ReMoS<sub>3</sub>Se (P3m1, No. 156), under biaxial strain of -2% in the (0001) plane
functional: PBE+D3(BJ)
DOS within ~0.2 eV of E<sub>F</sub>: 0.301 states/eV per atom
E(ε) − E(0): 8.541 meV per atom
direction-averaged in-plane stress σ<sub>ip</sub> (positive for tension): -4.372 GPa

IrCo3Si4 (R3), -1% uniaxial strain along [0001]
functional: SevenNet-0 (machine-learned potential)
V/N: 11.6 Å^3/atom

Ga<sub>2</sub>InSb<sub>2</sub>As (Imm2, No. 44)
functional: r2SCAN
remark: doubtful: the gap is so narrow that the bands may be inverted
electron effective mass m*: 0.02 m_0

Ca<sub>2</sub>Rb<sub>3</sub>Cl<sub>7</sub> (I4/mmm, No. 139)
functional: LDA
electron effective mass m*: 0.41 m_0

V<sub>6</sub>SiAs (Pm-3, No. 200), -1% strain applied along the [001] axis
functional: r2SCAN
V/N: 12.9 Å^3/atom

SiC<sub>3</sub> (Imm2, No. 44), +3% uniaxial deformation along [100], cell otherwise fixed
functional: PBEsol
hole effective mass (harmonic mean over directions): 0.544 m_0
E(ε) − E(0): 13.58 meV per atom
stress along the uniaxial loading direction (positive for tension): 17.61 GPa

Zn<sub>3</sub>MgO<sub>4</sub> (Pm, No. 6), sheared by +4.5% between the [100] and [001] axes
functional: HSE06@PBE
calculated VBM–CBM gap: 2.99 eV
experimental value: Mg0.25Zn0.75O (alloy, wurtzite, P63mc): band gap = 3.8 eV (film, 300 K, optical absorption)

Si2As2O (I4/mmm)
functional: PBE
length of lattice vector a: 4.659 Å
c: 10.17 Å
ρ: 3.341 g/cm³
mean nearest-neighbour (NN) spacing: 1.982 Å